Simulation summary

| Formula | Space group | Method | Remark | Result | lab value |
|---|---|---|---|---|---|
| cubic Laves phase Fe$_{2}$Y | - | DFT-PBEsol | - | lattice constant a 7.120 Å | a = 7.363 Å |
| cubic CaTiO3 | Pm-3m | BEEF-vdW | - | lattice constant a 3.895 Å | a = 3.81 Å (E2_1 (perovskite type), listed as cubic, diffraction) |
| Ni2Si | Pnma | r²SCANh | - | lattice constant a 5.012 Å; lattice constant b 3.650 Å; lattice constant c 6.940 Å | a = 5.009 Å (powder, X-ray diffraction, on the paper's own axes) |
| spinel-type K$_{2}$CdC$_{4}$N$_{4}$ | - | DFT-r2SCAN | - | lattice constant a 12.868 Å | a = 12.84 Å (spinel) |
| KB$_{6}$ | No. 221 | revTPSS | - | lattice constant a 4.205 Å | a = 4.232 Å |
| CsGeB$_{3}$O$_{7}$ | No. 33 | BLYP | - | lattice constant a 9.789 Å; lattice constant b 10.604 Å; lattice constant c 7.149 Å | a = 9.542, b = 9.823, c = 7.009 Å (293 K, diffraction, on the paper's own axes) |
| filled skutterudite EuOs₄Sb₁₂ | - | r²SCAN+rVV10 | - | lattice constant a 9.336 Å | a = 9.319 Å (X-ray diffraction) |
| cubic Rb$_{2}$TeI$_{6}$ | - | r²SCAN+D3 | - | lattice constant a 11.627 Å | - |
| perovskite ScPrO$_{3}$ | - | vdW-DF-cx | - | lattice constant a 5.791 Å; lattice constant b 8.014 Å; lattice constant c 5.593 Å | a = 5.78, b = 8.024, c = 5.607 Å (orthorhombic perovskite, Pnma setting, powder X-ray diffraction, on the paper's own axes) |
| Sn$_{3}$Hf$_{5}$ | No. 193 | PBE+D3 | - | lattice constant a 8.368 Å; lattice constant c 5.667 Å | a = 8.391, c = 5.823 Å (diffraction) |
| NaCl-type LaSe | - | PBE+D3 | - | lattice constant a 6.034 Å | a = 6.06 Å (rock-salt) |
| Rh | Fm-3m | DFT (LDA) | - | lattice constant a 3.754 Å | a = 3.804 Å (cF4) |
| FeCuS$_{2}$ | No. 122 | revTPSS | - | lattice constant a 5.243 Å; lattice constant c 10.292 Å | a = 5.29 Å (chalcopyrite, 298 K) |
| SrTa2O6 | Pnma | DFT-PBEsol | - | lattice constant a 11.039 Å; lattice constant b 7.623 Å; lattice constant c 5.590 Å | a = 11.013, b = 7.632, c = 5.621 Å (diffraction, on the paper's own axes) |
| Fe2B2O5 | P-1 | DFT-HSE06 | - | lattice constant a 3.281 Å; lattice constant b 6.127 Å; lattice constant c 9.370 Å; cell angle α 104.32 degrees; cell angle β 91.12 degrees; cell angle γ 91.53 degrees | a = 3.239, b = 6.168, c = 9.387 Å (single crystal, single-crystal X-ray diffraction, on the paper's own axes) |
| SbTeI | C2/m | DFT-r2SCAN | - | lattice constant a 14.335 Å; lattice constant c 9.618 Å; cell angle β 129.98 degrees | a = 13.698, b = 4.229, c = 9.191 Å (monoclinic, single crystal, single-crystal XRD, on the paper's own axes) |
| trirutile-type Ta$_{2}$NiO$_{6}$ | - | revPBE+D3 | D3 may have made this false | lattice constant a 4.756 Å; lattice constant c 9.093 Å | a = 4.722, c = 9.15 Å (trirutile) |
| HgF | No. 139 | HSE06+D3 | - | lattice constant a 3.680 Å; lattice constant c 10.908 Å | a = 3.67, c = 10.9 Å (D3_1 type) |
| ErPt3 | Pm-3m | RPBE | - | lattice constant a 4.129 Å | a = 4.05 Å (ordered Cu3Au type) |
| LuNaS$_{2}$ | No. 166 | BEEF-vdW | - | lattice constant a 3.919 Å; lattice constant c 19.978 Å | a = 3.891 Å (X-ray diffraction) |
| Co$_{3}$CeB$_{2}$ | No. 191 | RPBE | - | lattice constant a 5.070 Å; lattice constant c 3.041 Å | a = 5.057 Å (298 K) |
| tetragonal WSi2 | I4/mmm | PBE+D3 | - | lattice constant a 3.193 Å; lattice constant c 7.797 Å | a = 3.2, c = 7.81 Å (C11b) |
| BaCrO4 | Pnma | r²SCAN+D4 | - | lattice constant a 9.074 Å; lattice constant b 5.505 Å; lattice constant c 7.304 Å | a = 9.103, b = 5.526, c = 7.337 Å (diffraction, on the paper's own axes) |
| TiRh | P4/mmm | HSE06+D3 | - | lattice constant a 2.885 Å; lattice constant c 3.348 Å | a = 2.951, c = 3.354 Å (diffraction) |